Calculated properties

Compound  Symmetry  Case  Functional  Remark  Result  measured
PbZn<sub>3</sub>S<sub>4</sub>  P-43m  -  PET-OMat-S (machine-learned potential)  without LO-TO splitting  top optical phonon 283 cm-1  -
RbInO<sub>2</sub>  R3m  -  r²SCAN  -  density 6.162 g/cm³; mean distance to the nearest neighbour 2.380 Å; lattice constant a 3.336 Å; lattice constant c 19.49 Å; mean distance from the Rb site to its 6 nearest neighbours 2.858 Å  -
Ni<sub>3</sub>Ga  Pm-3m  -  HSE  -  calculated band gap 0.0 eV  band gap 0 eV (Cu3Au type, a metal, no gap)
W2Rh2CuAl3  P4mm  -  HSE  -  density of states within about 0.2 eV of the Fermi level 0.383 states/eV per atom  -
SrLaPd<sub>6</sub>Au<sub>4</sub>  Immm  -  HSE  -  energy of formation -0.6 eV/atom  -
Zr4CN2  I-4m2  -  PET-MAD-S 1.6 (machine-learned potential)  -  volume 14 Å³/atom  -
NaO (sodium peroxide)  P6<sub>3</sub>/mmc  under 3 GPa  r²SCAN  without LO-TO splitting  top optical phonon 796 cm-1  NaO (P-62m) at ambient pressure: highest zone-centre phonon 793 cm⁻¹ (powder, Raman spectroscopy)
Bi2O2Se  I4/mmm  +3% biaxial strain in the (110) plane  GGA-PBEsol  -  volume 19 Å³/atom  unstrained Bi2O2Se (I4/mmm): volume 18.49 Å³/atom (diffraction)